DFT results

When TiNbAl6 (C2/m, No. 12) is calculated with PBEsol, the calculated band gap Eg is 0.00 eV.
When 3R-NbS2 is calculated with optB88-vdW, the calculated band gap Eg is 0.00 eV. Experiment gives NbS2 (P63/mmc) a band gap of 0 eV (a metal, no gap).